Computed values

Within r²SCAN, Lu2BeSi (space group P21/m) is found to have an incompressibility of 84 GPa. Within r²SCAN, the (101̄) C₂Ta₂Ti surface (space group C2/c) is found to have a surface energy σ of 2.09 J/m^2. Nb₃O₁₀Sr₄ (space group I4/mmm) was studied in r²SCAN, where its volumetric mass density equals 5.61 g/cc, its formation energy with respect to competing phases equals 11 meV per atom, its cohesive energy equals 6.30 eV per atom and its N(EF) equals 0.24 per eV per atom. 1T-Li₂NiO₂ (double counting: following, bands: r2scan, kelvin: 600) was studied in r²SCAN+DMFT at 600 K with no U on the anions, where its DMFT magnetic-ion character of the band-edge states (lesser of the two edge values, 0 if there is no gap or a broad band defines it) equals 0.00 %. α-lanthanum was studied in the RPA on the bulk modulus (on r²SCAN's orbitals), where its RPA bulk modulus equals 28.3 GPa. In experiments on La (P63/mmc), the bulk modulus is 27.9 GPa (α, dhcp). Within r²SCAN, F₆GaRb₃ (space group Fm3̄m) is found to have an incompressibility of 40 GPa. Within r²SCAN+rVV10, the (101̄0) Cd₃STe₂ surface (space group P3m1) is found to have a surface energy σ of 0.48 J/m^2. Ra6Ca7H26 (space group C2/m) was studied in derived from the RPA on formation and cohesion (on r²SCAN's orbitals), where its RPA formation energy per H atom equals -0.778 eV. Within r²SCAN, the (100) NbNi surface (space group Cmcm) (spin polarization neglected) is found to have a surface energy σ of 2.44 J/m^2. the (001) BaLu₂O₄ surface (space group Pnma) was studied in r²SCAN+rVV10, where its surface energy σ equals 1.19 J/m^2. Within G0W0 with spin-orbit coupling, cadmium thiogallate (CdGa₂S₄) is found to have a theoretical VBM–CBM gap of 3.69 eV. In experiments on it, the band gap is 3.44 eV (298 K, direct; nature of gap disputed, absorption). Ag₃F₆K (space group Cmmm) was studied in HSE06, where its theoretical VBM–CBM gap equals 0.00 eV. the (021) chlorotrifluorosilane surface (space group Cmc2₁) was studied in r²SCAN+rVV10, where its surface energy σ equals 0.11 J/m^2. wurtzite mercury sulfide (space group P6₃mc) was studied in r²SCAN+rVV10, where its cell volume per atom equals 25.6 Å3/atom. Experimentally, HgS (F-43m) has a volume of 25.05 Å³/atom (diffraction). Within r²SCAN, CuGaSeS (space group I212121) is found to have a volumetric mass density of 5.04 g/cc, a formation energy with respect to competing phases of 8 meV per atom and a cohesive energy of 3.69 eV per atom. Ge₂La₃Si₂ (space group C2/m) was studied in r²SCAN, where its heat of formation equals -0.86 eV per atom. Ag₂CdO₄Si (space group I4̄) was studied in r²SCAN+rVV10, where its net spin moment equals 0.00 Bohr magnetons per atom. barium metasilicate (space group Pnma) was studied in r²SCAN+rVV10, where its net spin moment equals 0.00 Bohr magnetons per atom. Within r²SCAN+U, Fe₂O₉S₂ (space group C2/m) is found to have a volumetric mass density of 3.42 g/cc and a formation energy with respect to competing phases of 5 meV per atom. the (101) pyrophosphoryl fluoride surface (space group Cmcm) was studied in r²SCAN+rVV10, where its surface energy σ equals 0.10 J/m^2. Within PBEsol+DMFT at 600 K with a fixed double counting, paramagnetic, ZrTiCu (space group I4mm) is found to have an energy gap from paramagnetic DMFT of 0.0 eV, an effective mass enhancement from dynamical mean-field theory of 1.09, a Sommerfeld constant per formula unit calculated within DMFT of 4.2 mJ/(mol K²), a largest instantaneous local magnetic moment along one axis from DMFT of 1.66 Bohr magnetons and a largest long-time local moment (z component, paramagnetic DMFT) of 0.10 Bohr magnetons. Within r²SCAN+U+rVV10, Fe9O10 (space group P-1) is found to have a largest atomic magnetic moment of 3.94 Bohr magnetons, a μ0M of 0.00 T and a ferromagnetic stabilization energy relative to the lowest competing magnetic order of -51 meV per magnetic atom. When Fe0.9O (alloy, Fm-3m) is measured, the saturation magnetisation is 0.251 T (298 K, anomalous ferromagnetic-like off-stoichiometric sputtered film, antiferromagnetic in bulk, SQUID magnetometry). paraelectric potassium selenate was studied in r²SCAN, where its theoretical VBM–CBM gap equals 4.76 eV. Li4BeF6 (space group Cc) was studied in r²SCAN, where its net spin moment equals 0.00 Bohr magnetons per atom.